DFT results

Mg2SnO4 (space group Pbam) by PBEsol → average volume per atom 11.2 Å³/atom
ZnPd5Al4 (space group P4/mmm) by PET-OMat-S (machine-learned potential) → elastic modulus C44 75.38 GPa, Hill-averaged Poisson ratio 0.362, polycrystalline longitudinal elastic wave velocity vl 5.030 km s⁻¹, aggregate shear-wave velocity VS 2.337 km s⁻¹, ΘD (elastic) 321.1 K
HfPd3Zn2 (space group P4/mmm) by MACE-MPA-0 (machine-learned potential) → frequency of the lowest Γ-point optical mode (negative values denote imaginary frequencies) 60.28 1/cm
Ni2SnPbO6 (space group R3) by r2SCAN+rVV10 → average volume per atom 11.4 Å³/atom
Ba4Pt2ZnCuSb4 (space group Imm2), under uniaxial strain of -3% in the [001] direction by PBEsol → density of states N(E) averaged over approximately EF ± 0.4 eV 0.292 states/eV per atom, E_strain 7.619 meV atom⁻¹, applied uniaxial stress (σ > 0 for tension) -2.836 GPa
Na2PbCl6 (space group P-3m1) by PBEsol (remark: without LO-TO splitting) → highest phonon wavenumber at q = 0 (without LO–TO splitting) 272 1/cm
MoGaN2 (space group P3m1) by PET-MAD-S 1.6 (machine-learned potential) → VRH shear modulus G 97.79 GPa, Hill-averaged Young's modulus 255.9 GPa, elastic modulus C11 332.7 GPa, elastic modulus C12 130.7 GPa, elastic modulus C13 149.3 GPa, elastic modulus C33 533.8 GPa
W3Ti (space group Pm-3n) by PBEsol → dimensionless electron–phonon coupling λel-ph 0.651, electron mean free path λ (300 K) 2.210 nm
WAlO4 (space group Cmmm), under uniaxial strain of -4.5% in the [001] direction by PBEsol → average volume per atom 9.7 Å³/atom; vs measured: unstrained WAlO4 (C2/m): volume 9.78 Å³/atom (diffraction)
V4S3O3 (space group C2) by PBEsol → ⟨d⟩ from the V site to its 6 NNs 2.203 angstrom
WHfNbO6 (space group P312) by PET-OMat-S (machine-learned potential) → K0 183 GPa
Ir2PdSi2 (space group P4/mbm), constrained to the Co2PdSi2 lattice by r2SCAN+rVV10 → density of states N(E) averaged over approximately EF ± 0.2 eV 0.260 states/eV per atom
MgTlSbCl6 (space group P312) by HSE06 → calculated E_gap 4.00 eV
Hf2NbN2 (space group R3m) by r²SCAN → density of states N(E) averaged over approximately EF ± 0.2 eV 0.350 states/eV per atom, unscreened plasma energy averaged over polarisation directions 2.930 eV, intraband plasma energy for polarisation parallel to the basal plane 2.992 eV, intraband plasma energy for polarisation parallel to the c axis 2.800 eV, mean ρ0 × λ over crystal directions 21.32 10⁻¹⁶ Ω m², basal-plane ρλ 20.35 10⁻¹⁶ Ω m²
AgTlGeCl6 (space group P312) by PBEsol → ΘD (elastic) 128.2 K
NaLiO (space group F-43m) by PBEsol → calculated Eg^dir 3.017 eV
Sn4SSe2Te (space group Cmmm) by PBEsol → formation energy from the elements -0.40 eV per atom
CdMgZn3STe4 (space group Cm) by r²SCAN → hole eff. mass (directional harmonic avg.) 0.298 m_e, highest zone-center phonon frequency of the computed cell 299.5 1/cm, energy of mixing ΔE_mix (reference states: CdZn4STe4 and CdMg4STe4, both in space group Imm2) 14.77 meV atom⁻¹
AuCu4 (space group I4/m) by WC (remark: without LO-TO splitting) → highest phonon wavenumber at q = 0 (without LO–TO splitting) 226 1/cm
CsGeSbI6 (space group P312) by SevenNet-0 (machine-learned potential) → VRH shear modulus G 2.96 GPa, Hill-averaged Young's modulus 7.79 GPa, elastic modulus C11 12.53 GPa, elastic modulus C12 4.95 GPa, elastic modulus C13 5.51 GPa, elastic modulus C33 7.80 GPa
MnRh2Al3 (space group P4/mmm), ε_biax = +2% in the (110) plane by r²SCAN → calculated E_gap 0.00 eV
LaPtBiO6 (space group P312) by HSE06 → calculated Eg^dir 3.422 eV, hole eff. mass (directional harmonic avg.) 1.993 m_e
Mg2Pd3Sb (space group P-3m1) by PET-OMat-S (machine-learned potential) → VRH shear modulus G 29.72 GPa, Hill-averaged Young's modulus 81.24 GPa, elastic modulus C11 158.7 GPa, elastic modulus C12 74.69 GPa, elastic modulus C13 69.49 GPa, elastic modulus C33 168.2 GPa
ScRh2PtB (space group P4/mmm) by HSE06 → average volume per atom 13.9 Å³/atom
Ni2MoWGe4Si4 (space group C222), constrained to the Ti2MoWGe4Si4 lattice by vdW-DF → density of states N(E) averaged over approximately EF ± 0.4 eV 0.671 states/eV per atom
Ga2Al5As2Sb5 (space group R3m) by LDA → formation energy from the elements -0.19 eV per atom
Cd3ZnSeTe3 (space group R3m) by PET-OMAD-S (machine-learned potential) → elastic modulus C44 13.33 GPa, Hill-averaged Poisson ratio 0.343, polycrystalline longitudinal elastic wave velocity vl 3.357 km s⁻¹, aggregate shear-wave velocity VS 1.641 km s⁻¹, ΘD (elastic) 174.5 K
Ni9InSb2 (space group P-3m1) by BEEF-vdW → formation energy from the elements -0.14 eV per atom
MgScGa2 (space group P4/mmm) by HSE06 → formation energy from the elements -0.50 eV per atom
PdGeS4 (space group P2/m), under an applied pressure of 8 GPa by vdW-DF-C09 → frequency of the lowest Γ-point optical mode (negative values denote imaginary frequencies) 121.1 1/cm
AlPS4 (space group I-4) by PET-OMAD-S+D3(BJ) (machine-learned potential) → average volume per atom 20.5 Å³/atom; vs measured: AlPS4 (P222): volume 23.99 Å³/atom (diffraction)
YNiBi (space group P63/mmc) by PBEsol → VRH shear modulus G 29.27 GPa, Hill-averaged Young's modulus 78.94 GPa, elastic modulus C11 148.9 GPa, elastic modulus C12 110.6 GPa, elastic modulus C13 59.10 GPa, elastic modulus C33 89.01 GPa